MACE-MPA-0 (machine-learned potential) gives YGaAl₂N₄ in Pm a cell volume per atom of 13 A^3/atom.
PET-OMat-S (machine-learned potential) predicts that PtSi in F-43m has a cell volume per atom of 20 A^3/atom. When PtSi (Pnma) is measured, the volume is 14.79 Å³/atom (diffraction).
EAM (force field) gives γ-TiCu in P4/nmm (ε_[001] = -2%, uniaxial) a cell volume per atom of 15 A^3/atom. When unstrained TiCu (P4/nmm) is measured, the volume is 14.22 Å³/atom (diffraction).
PET-OMat-S (machine-learned potential) predicts that rock-salt GeS has a cell volume per atom of 20 A^3/atom. Experiment gives GeS (Pnma) a volume of 20.54 Å³/atom (diffraction).
PBEsol gives ZrHfSi2 in Pmmm a cell volume per atom of 17 A^3/atom.
PBE+D3(BJ) predicts that AgScOSe in Pmm2 (P = 2 GPa) has a cell volume per atom of 24 A^3/atom.
PBE predicts that Pb4SnS3Te2 in I4mm has a cell volume per atom of 31 A^3/atom.
MACE-MPA-0 (machine-learned potential) gives Zr₅CN₄ in C2/m (biaxially strained by +3% in the (001) plane) a cell volume per atom of 13 A^3/atom.
rev-vdW-DF2 gives ordered W₀.₅Mo₀.₅Se₂ in P3̄m1 a cell volume per atom of 21 A^3/atom.
LDA predicts that ScTaAl₂As₂ in F222 has a cell volume per atom of 16 A^3/atom.
SCAN gives Pb₄Nb₂O₉ in P3̄m1 (P = 4 GPa) a cell volume per atom of 15 A^3/atom.
PBEsol predicts that ordered Ge₀.₇₅Si₀.₂₅ in P3m1 has a cell volume per atom of 22 A^3/atom.
PET-MAD-S 1.6 (machine-learned potential) gives Tl₃VSe₄ in I4̄3m (biaxially strained by -1.5% in the (001) plane) a cell volume per atom of 29 A^3/atom.
r2SCAN gives YGa₂AlN₄ in R3m a cell volume per atom of 10 A^3/atom.
PBEsol predicts that Ba6In2NF in Fm-3m (-2.4% uniaxial strain along [001]) has a cell volume per atom of 33 A^3/atom.
PBE gives ordered Hf₀.₅Zr₀.₅N in P6̄m2 a cell volume per atom of 12 A^3/atom.